Calculated properties

In experiments on MgCu2O3 (Pmmn), the volume is 9.94 Å³/atom (diffraction). With PBEsol, we obtain for güggenite (MgCu2O3) (compare: mixture) a volume calculated with the PBEsol functional of 9.96 A^3/atom, an E_form at the PBEsol level of -1.281 eV per atom and a largest magnetic moment on any atom in GGA-PBEsol of 0.33 μ_B.